First-principles data

chalcopyrite silver indium disulfide, strained +3% in shear between [100] and [001] / r²SCAN+D3(BJ) / strain energy per atom: 1.326 meV atom⁻¹ / shear stress τ: 0.590 GPa
monoclinic Rb3Sc3TeSe5 (No. 8) / vdW-DF3-opt1 (remark: doubtful: it includes the strain energy of another functional's geometry) / formation energy per atom: -1.64 eV atom⁻¹
tetragonal HfZnAl2 (No. 123) / PET-OMat-S (machine-learned potential) / formation energy per atom: -0.38 eV atom⁻¹
tetragonal ScAu4 (No. 87) / MACE-MPA-0 (machine-learned potential) / formation energy per atom: -0.52 eV atom⁻¹ [measured: formation enthalpy = -286.5 kJ/mol (high-temperature direct synthesis calorimetry)]
rhombohedral Mg2Pb3S5 (No. 166), uniaxially strained by +2% along [1-100], zero transverse strain / DFT-PBEsol (remark: without LO-TO splitting) / highest Γ-point phonon frequency: 310 cm⁻¹
monoclinic K2GaAlO4 (No. 10) / DFT (r2SCAN) / conduction-band effective mass: 0.38 m_0
tetragonal Cs2ZnCl4F (No. 123) / DFT-PBEsol / mean atomic volume: 29.6 A^3/atom
triclinic SrCaF2Br2 (No. 2) / DFT-PBEsol / lowest ω_opt(Γ) (< 0 if imaginary): 58.93 cm⁻¹ / one-third of the trace of the high-frequency dielectric tensor: 2.793 / long-wavelength refractive index n∞ averaged over polarisation directions: 1.671